{"compound": "perovskite-type RbNbO3", "space_group": "Amm2", "system": "+1.2% uniaxial strain along [001]", "method": "PET-OMat-S (machine-learned potential)", "atomic volume [Å3/atom]": 14.9, "expt.": "unstrained RbNbO3 (Amm2): volume 13.63 Å³/atom (300 K, diffraction)"}
{"compound": "W2CSi", "space_group": "R-3m, no. 166", "system": "at p = 1.5 GPa", "method": "PBEsol", "atomic volume [Å3/atom]": 12.5}
{"compound": "Na2NbBiO6", "space_group": "R3, no. 146", "method": "MACE-MPA-0 (machine-learned potential)", "atomic volume [Å3/atom]": 14.2}
{"compound": "ordered Hf0.25Zr0.25Ti0.5O2", "space_group": "Pm, no. 6", "method": "PBE", "atomic volume [Å3/atom]": 19.0}
{"compound": "MnFe2Ni3", "space_group": "Pmmm, no. 47", "system": "(100) biaxial strain, ε = -3.6%", "method": "PBEsol", "atomic volume [Å3/atom]": 10.2}
{"compound": "ordered W0.25Mo0.75S2", "space_group": "Imm2, no. 44", "method": "PBE+D3(BJ)", "atomic volume [Å3/atom]": 17.3}
{"compound": "FePd2PtNi4", "space_group": "P4mm, no. 99", "method": "r2SCAN", "atomic volume [Å3/atom]": 12.6}
{"compound": "B2 CdAu", "space_group": "Pm-3m", "method": "PBEsol", "atomic volume [Å3/atom]": 18.3, "expt.": "volume 18.30 Å³/atom (diffraction)"}
{"compound": "PbMgSeTe", "space_group": "P3m1", "method": "PET-OMAD-S (machine-learned potential)", "atomic volume [Å3/atom]": 34.4}
{"compound": "AuInSe2", "space_group": "P3m1, no. 156", "method": "PBEsol", "atomic volume [Å3/atom]": 27.5}
{"compound": "Be3La2Sb4", "space_group": "P-6m2", "method": "PBEsol", "atomic volume [Å3/atom]": 28.5}
{"compound": "ScCrSi3", "space_group": "Cmmm", "method": "PBE", "atomic volume [Å3/atom]": 16.1}
{"compound": "wurtzite beryllium oxide", "space_group": "P63mc, no. 186", "system": "[11-20] axis strained uniaxially by +2%", "method": "PBEsol", "atomic volume [Å3/atom]": 7.0, "expt.": "unstrained BeO (P63mc): volume 6.90 Å³/atom (diffraction)"}
{"compound": "ScZnInC2", "space_group": "P-4m2, no. 115", "method": "PBE", "atomic volume [Å3/atom]": 15.7}
{"compound": "TaSiAs", "space_group": "P4/nmm, no. 129", "system": "(001) biaxial strain, ε = +1%", "method": "r2SCAN", "atomic volume [Å3/atom]": 16.3, "expt.": "unstrained TaSiAs (P4/nmm): volume 16.03 Å³/atom (diffraction)"}
{"compound": "VTi3Si8", "space_group": "Amm2, no. 38", "method": "PBEsol", "atomic volume [Å3/atom]": 13.7}
{"compound": "Ca3Mn7BC", "space_group": "P-3m1, no. 164", "method": "PBE", "atomic volume [Å3/atom]": 15.4}
{"compound": "Pb7Bi4Se13", "space_group": "C2/m, no. 12", "system": "[100] axis strained uniaxially by +1%", "method": "GFN1-xTB (tight binding)", "atomic volume [Å3/atom]": 26.1, "expt.": "unstrained Pb7Bi4Se13 (C2/m): volume 28.43 Å³/atom (100 K, diffraction)"}
{"compound": "spinel MnIn2O4", "method": "PBEsol", "atomic volume [Å3/atom]": 13.0}
{"compound": "YPtSn2", "space_group": "P4/mmm", "method": "PBEsol", "atomic volume [Å3/atom]": 21.2}
{"compound": "HgGa2S4", "space_group": "Fmm2", "method": "r2SCAN", "atomic volume [Å3/atom]": 22.6, "expt.": "HgGa2S4 (I-4): volume 22.21 Å³/atom (diffraction)"}
{"compound": "ordered Mg0.25Cd0.25Zn0.5O", "space_group": "P3m1, no. 156", "method": "PBE", "atomic volume [Å3/atom]": 13.4}
{"compound": "ordered In0.75Ga0.25Se", "space_group": "I-42m, no. 121", "method": "PBE", "atomic volume [Å3/atom]": 27.9}
{"compound": "boron oxide-I", "method": "MACE-MPA-0 (machine-learned potential)", "atomic volume [Å3/atom]": 10.2, "expt.": "volume 9.05 Å³/atom (diffraction)"}
{"compound": "HfZrSi2O8", "space_group": "P-4m2", "method": "PBE", "atomic volume [Å3/atom]": 10.5}
{"compound": "Ag", "space_group": "Im-3m", "method": "LDA", "atomic volume [Å3/atom]": 16.2, "expt.": "Ag (Fm-3m): volume 16.87 Å³/atom (diffraction)"}
{"compound": "Co3PdSi4", "space_group": "R3, no. 146", "method": "GFN1-xTB (tight binding)", "atomic volume [Å3/atom]": 12.3}
{"compound": "ScAlN2", "space_group": "P3m1", "system": "at 4 GPa", "method": "PBE", "atomic volume [Å3/atom]": 12.3}
{"compound": "zinc-blende ZnS", "system": "(111) biaxial strain, ε = +1%", "method": "Stillinger-Weber (force field)", "atomic volume [Å3/atom]": 19.9, "expt.": "unstrained ZnS (F-43m): volume 19.84 Å³/atom (diffraction)"}
{"compound": "Sc2GeSb2Se7", "space_group": "P-3m1", "system": "+1.5% biaxial strain in the (0001) plane", "method": "rev-vdW-DF2", "atomic volume [Å3/atom]": 25.8}
{"compound": "10H-silicon carbide", "space_group": "P3m1, no. 156", "system": "[1-100] axis strained uniaxially by +1%", "method": "PET-OMAD-S (machine-learned potential)", "atomic volume [Å3/atom]": 10.4, "expt.": "unstrained SiC (P3m1): volume 10.34 Å³/atom (diffraction)"}
{"compound": "TaVC2", "space_group": "P-6m2, no. 187", "system": "at p = 3 GPa", "method": "PET-OMat-S (machine-learned potential)", "atomic volume [Å3/atom]": 10.0}